| Compound | Symmetry | Method | Result | expt. |
|---|---|---|---|---|
| WMoO6 | Fm-3m | PBEsol | atomic volume 13.7 Å³/atom | - |
| MgAuAs | Pnma | r2SCAN | crystal density 8.53 g/cc; ΔE vs. competing phases 138 meV/atom; cohesive energy (E_coh) 3.02 eV atom⁻¹; D(EF) 0.02 per eV per atom | - |
| NiAg₂Cl₆ | C2/m | r²SCAN+U | crystal density 3.72 g/cc; ΔE vs. competing phases 30 meV/atom | - |
| HfLaO | P3̄ | r2SCAN | atomic volume 19.8 Å³/atom | - |
| YAlAs2 | Pmn21 | r²SCAN+rVV10 | crystal density 4.57 g/cc; cohesive energy (E_coh) 4.66 eV atom⁻¹; D(EF) 0.053 per eV per atom | - |
| hexagonal InFeO₃ | - | HSE06 | calculated smallest valence-to-conduction band separation at the same k-point 3.10 eV | - |
| Mn2MoO6 | Cm | r²SCAN+U | atomic volume 13.5 Å³/atom | - |
| ordered AlTe₀.₅S₂.₅ | P1 | r²SCAN+rVV10 | atomic volume 23.6 Å³/atom | - |
| Cs6MgSn8 | Pa-3 | HSE06 | calculated band gap 1.83 eV | - |
| CuWSi | C2/m | r2SCAN | atomic volume 13.2 Å³/atom | - |
| Mo₂MgO₇ | R3̄ | r2SCAN | atomic volume 19.0 Å³/atom | Mo2MgO7 (P21/c): volume 15.68 Å³/atom (diffraction) |
| H₄Si₉O₁₆ | I4̄ | r²SCAN+rVV10 | shear modulus of elasticity 8 GPa; Young's modulus of elasticity 16 GPa | - |